We ran PBEsol on C49 HfSi2 (Cmcm, orthorhombic) (pressurized to 4 GPa) and found that its atomic volume is 15 Å3/atom. Experiment gives HfSi2 (Cmcm) at ambient pressure a volume of 16.23 Å³/atom (diffraction).